DFT results

Formula	Symmetry	Case	Functional	Remark	Result	lab value
Sc-Pd compound Sc4Pd3	R-3m	-	r2SCAN	-	V/N 19.7 Å³ per atom	-
Fe-In compound Fe2In3	P-3m1	ε_biax = +2% in the (0001) plane	PBEsol+SOC	-	magnetization M 0.87 μB/atom	-
Ir-Al-In compound Ir2AlIn	P-3m1	-	MACE-MPA-0 (machine-learned potential)	without LO-TO splitting	maximum zone-center phonon frequency (no LO-TO splitting) 365 cm⁻¹	-
C10H7N3	P-1	+2.4% biaxial strain in the (010) plane	HSE06+D3(BJ)	-	theoretical band gap 3.17 eV	-
Cr-Co-Ir compound Cr13CoIr2	P4/mmm	-	PBEsol	doubtful	average DOS within approximately ±0.4 eV of the Fermi level 0.962 states/eV per atom; spin polarization near the Fermi level 21.62 %; modulus of rigidity (Hill average) 126.6 GPa; polycrystalline Young's modulus (Hill) 322.8 GPa; elastic stiffness constant C11 380.1 GPa; elastic stiffness constant C12 178.3 GPa	-
Pb5SnS3Te3	P3m1	uniaxial strain ε = +2.4% along [0001]	r2SCAN	-	hole effective mass (harmonic mean over directions) 0.320 m0; strain energy per atom 1.788 meV/atom; applied uniaxial stress (σ > 0 for tension) 0.808 GPa	-
La2Ni3MnSi4	P-4m2	on the lattice of La2Ni3MnGe4	PBEsol	-	theoretical band gap 0.00 eV	-
In7N2PAs4	Imm2	-	PBEsol	-	heat of formation -0.01 eV atom⁻¹	-
indium aluminum antimonide In2AlSb3	I4/mmm	uniaxial strain ε = -3% along [110]	r2SCAN	-	average DOS within approximately ±0.2 eV of the Fermi level 0.536 states/eV per atom; strain energy per atom 8.685 meV/atom; applied uniaxial stress (σ > 0 for tension) -3.792 GPa	-
Ge2Si3C2	R3m	P = 1.5 GPa	PET-OMat-S (machine-learned potential)	-	V/N 15.0 Å³ per atom	-
Co3Pd2Ni3	P3m1	-	MACE-MPA-0 (machine-learned potential)	-	modulus of rigidity (Hill average) 83.08 GPa; polycrystalline Young's modulus (Hill) 217.8 GPa; elastic stiffness constant C11 324.2 GPa; elastic stiffness constant C12 160.9 GPa; elastic stiffness constant C13 106.7 GPa; elastic stiffness constant C33 334.8 GPa	-
Cu5In2Sn	I4/mmm	-	PBEsol	-	heat of formation 0.12 eV atom⁻¹	-
Ga3AsSb2	Cm	-	r2SCAN	-	V/N 21.9 Å³ per atom	-
K3NbSe2Te2	Fmm2	-	HSE06	-	electron effective mass m* 0.97 m0	-
lanthanum iron selenide LaFeSe3	Pnma	antiferromagnetic order between adjacent (110) planes	r2SCAN	-	V/N 23.8 Å³ per atom	-
Sc3Sb2Se	Immm	-	r2SCAN	-	V/N 23.8 Å³ per atom	-
W2V2S5Te3	Pm	ε_biax = -0.75% in the (100) plane	PBEsol+DMFT	-	largest screened d-shell local moment in the paramagnetic phase 0.435 μ_B; largest instantaneous d-electron local moment 1.883 μ_B; ratio of the quasiparticle effective mass to the band mass 1.248	-
Cd2NF	I41/amd	-	r2SCAN	-	V/N 14.7 Å³ per atom	-
H4PbAsCl3	R3	-	PBEsol	without LO-TO splitting	maximum zone-center phonon frequency (no LO-TO splitting) 2248 cm⁻¹	-
Rh3Zn2Sb	P-3m1	-2.4% uniaxial strain along [11-20]	HSE12s	-	theoretical band gap 0.00 eV	-
ruthenium rhodium phosphide RuRhP	F-43m	-	LDA	-	heat of formation -0.57 eV atom⁻¹	-
Ti-Fe-Ir compound Ti5Fe4Ir	P4/mmm	-	LDA+SOC	-	magnetization M 0.06 μB/atom	-
tetragonal SrHfO3	I4/mcm	-	PBEsol	-	low-frequency dielectric constant 34.9	SrHfO3 (orthorhombic perovskite, Pnma): static permittivity = 26.2 (300 K, parallel-plate capacitance)
BaAl2TiO6	R32	-	WC	-	electron effective mass m* 0.98 m0	-